Computed values

## thallium(I) hexafluorophosphate (space group R-3m), +1.6% equibiaxial strain in (0001)
optB88-vdW results
mean atomic volume: 15.3 Å^3/atom
experimental value: unstrained TlPF6 (Pa-3): volume = 15.64 Å³/atom (diffraction)

## Y6SbO12 (space group R-3)
DFT-r2SCAN results
mean atomic volume: 13.6 Å^3/atom

## CsRbLi3I5 (space group Cm)
DFT-r2SCAN results
mean atomic volume: 38.2 Å^3/atom

## CsRbLiRhBr6 (space group P3m1), +1.5% biaxial strain in the (11-20) plane
DFT-PBEsol results
mean atomic volume: 30.6 Å^3/atom

## pyrite-type SnN2
WC results
mean atomic volume: 11.0 Å^3/atom

## W4Mo (space group Fmmm)
EAM (force field) results
mean atomic volume: 15.8 Å^3/atom

## Sr2HfS4 (space group I4/mmm)
DFT-r2SCAN results
mean atomic volume: 25.8 Å^3/atom

## RaAg2Cl6 (space group Immm)
vdW-DF-cx results
mean atomic volume: 26.5 Å^3/atom

## ZrNiAgAl (space group P-3m1)
EAM (force field) results
mean atomic volume: 17.6 Å^3/atom

## Nb7Au (space group P4/mmm)
MACE-MPA-0 (machine-learned potential) results
mean atomic volume: 18.1 Å^3/atom

## Cs3TlF4 (space group R3m), -2% equibiaxial strain in (0001)
PET-MAD-S 1.6 (machine-learned potential) results
mean atomic volume: 25.9 Å^3/atom

## Fe3Rh4Ge (space group P4/mmm), under 8 GPa pressure
DFT-HSE06 results
mean atomic volume: 13.1 Å^3/atom

## LaPd4Zn (space group Cmmm), -3% biaxial strain in the (100) plane
HISS results
mean atomic volume: 17.7 Å^3/atom

## Ga2B4As3Sb3 (space group P3m1)
DFT (LDA) results
mean atomic volume: 18.3 Å^3/atom

## PtCuNi2 (space group P4/mmm)
MACE-MPA-0 (machine-learned potential) results
mean atomic volume: 12.4 Å^3/atom

## Mg2ZnC3N6 (space group C2/m), at 16 GPa
DFT-r2SCAN results
mean atomic volume: 9.3 Å^3/atom